crystal, symmetry, case, theory, remark, result, experimental value
As1 Ga4 N2 P1, Pm, "Mg_Ga (site 1 of 4), 1 in 16", DFT-r2SCAN, -, lattice parameter a 6.000 Å; lattice parameter b 3.516 Å; c-axis length 6.102 Å; mean distance between the dopant and the closest atom 1.984 Å; per-atom volume change ΔV/V_0 -0.270 %, -
Al4 C1 N2 S1, I-42m, -, DFT-r2SCAN, -, lattice parameter a 4.683 Å; c-axis length 9.178 Å; density 2.970 g/cc; mean distance to the closest neighbouring atom 1.973 Å; average distance between C and its 4 nearest neighbours 1.922 Å, -
Ta2Nb10Sn3As, Pmmm, "Ga substituting for Sn (next to 12 Nb), 1 in 6", DFT-r2SCAN, -, lattice parameter a 5.220 Å; lattice parameter b 5.271 Å; c-axis length 10.48 Å; average distance from the dopant site to its 12 nearest neighbors 2.889 Å; per-atom volume change ΔV/V_0 -0.944 %, -
Mg4 O8 Si1 Ti1, C2/m, "Al_Si, 1 in 4", DFT-r2SCAN, -, lattice parameter a 10.22 Å; lattice parameter b 5.841 Å; c-axis length 5.846 Å; average distance from the dopant site to its 6 nearest neighbors 1.957 Å; per-atom volume change ΔV/V_0 0.693 %, -
SiO2, Im-3m, "Ag substituting for Si, 1 in 8", DFT-r2SCAN, -, lattice parameter a 10.19 Å; average distance from the dopant site to its 4 nearest neighbors 1.981 Å; per-atom volume change ΔV/V_0 8.744 %, -
chalcopyrite ZnSiP2, I-42d, "Sn_Si, 25% Sn", DFT-HSE06, -, lattice parameter a 5.469 Å; c-axis length 10.69 Å; average distance from the dopant site to its 4 nearest neighbors 2.474 Å; per-atom volume change ΔV/V_0 4.672 %, -
Chevrel-phase Mo3Se4, -, -, DFT-r2SCAN, -, lattice parameter a 9.771 Å; c-axis length 11.35 Å, "a = 9.545, c = 11.21 Å (diffraction)"
Al7 Cu1, P4/mmm, "Ag_Cu, 1 in 8", DFT-r2SCAN, -, lattice parameter a 3.970 Å; c-axis length 7.811 Å; average distance from the dopant site to its 12 nearest neighbors 2.815 Å; per-atom volume change ΔV/V_0 0.732 %, -
Ba1 F6 Os1, R-3m, "Y_Ba, 1 in 4", DFT-r2SCAN, -, lattice parameter a 7.352 Å; c-axis length 7.136 Å; average distance from the dopant site to its 12 nearest neighbors 2.536 Å; per-atom volume change ΔV/V_0 -5.790 %, -
Hg3 Te4 Zn1, Amm2, "Al_Hg (site 1 of 2), 1 in 12", DFT-r2SCAN, -, lattice parameter a 4.549 Å; lattice parameter b 9.111 Å; c-axis length 12.97 Å; average distance from the dopant site to its 4 nearest neighbors 2.656 Å; per-atom volume change ΔV/V_0 -0.226 %, -
Cr1 Mo2 W1, P4/mmm, "vanadium substitutional on Cr, 1 in 8", DFT-r2SCAN, -, lattice parameter a 3.094 Å; c-axis length 6.174 Å; average distance from the dopant site to its 8 nearest neighbors 2.657 Å; per-atom volume change ΔV/V_0 0.270 %, -
Al3 Nb1 Ru6 Ti2, P-3m1, -, DFT-r2SCAN, -, lattice parameter a 4.304 Å; c-axis length 10.54 Å; density 8.601 g/cc; mean distance to the closest neighbouring atom 2.614 Å; shortest interatomic distance d_min 2.598 Å, -
D019 MoCo3, P6_3/mmc, "W_Mo, 25% W", DFT-PBEsol, -, lattice parameter a 5.041 Å; c-axis length 4.033 Å; average distance from the dopant site to its 12 nearest neighbors 2.518 Å; per-atom volume change ΔV/V_0 0.161 %, -
Ga1 Ni5 Se2, -, sheet, DFT-r2SCAN, -, lattice parameter a 3.557 Å; vertical height h between the lowest and highest atoms 6.483 Å, -
Al, Fm-3m, "Ta substituting for Al, 1.85% Ta", DFT-r2SCAN, "doubtful: the cells may differ in a second way, such as a distortion that only some of them made, so their differences needn't come from the stated change", lattice parameter a 3.997 Å, -
Nb1 Se6 Te2 W3, P3m1, "As_Te (site 1 of 2), 1 in 6", r2SCAN+rVV10, -, lattice parameter a 3.394 Å; c-axis length 26.40 Å; average distance from the dopant site to its 3 nearest neighbors 2.545 Å; per-atom volume change ΔV/V_0 -0.949 %, -
MgLaSn, P31m, -, DFT-r2SCAN, -, lattice parameter a 7.966 Å; c-axis length 4.674 Å, -
B1 In3 N4, P-43m, -, DFT-r2SCAN, -, lattice parameter a 4.641 Å, -
L12 FePd3, Pm-3m, "Bi_Pd, 1 in 24", DFT-PBEsol, -, lattice parameter a 3.853 Å; average distance from the dopant site to its 12 nearest neighbors 2.802 Å; per-atom volume change ΔV/V_0 2.152 %, -
β-CeZnPO, -, -, DFT-PBEsol, -, lattice parameter a 3.931 Å; c-axis length 30.46 Å, "a = 4.012, c = 31.21 Å"
Co5 Fe1 Zr6, Cmmm, -, DFT-r2SCAN, -, lattice parameter a 4.540 Å; lattice parameter b 13.62 Å; c-axis length 6.401 Å; density 7.534 g/cc; mean distance to the closest neighbouring atom 2.770 Å; shortest interatomic distance d_min 2.763 Å, -
Sr5Bi3O, Fmmm, -, DFT-PBEsol, -, lattice parameter a 12.35 Å; lattice parameter b 12.40 Å; c-axis length 15.24 Å, -
cinnabar (HgS), P3221, "Ir substituting for Hg, 1 in 12", r2SCAN+rVV10, -, lattice parameter a 4.104 Å; c-axis length 9.516 Å; average distance from the dopant site to its 2 nearest neighbors 2.298 Å; per-atom volume change ΔV/V_0 -2.870 %, -
Ni2Mo3O8, P63mc, "Nb substituting for Mo, 1 in 6", DFT-r2SCAN, "doubtful: the cells may differ in a second way, such as a distortion that only some of them made, so their differences needn't come from the stated change", lattice parameter a 5.814 Å; c-axis length 9.951 Å; average distance from the dopant site to its 6 nearest neighbors 2.034 Å; per-atom volume change ΔV/V_0 2.282 %, -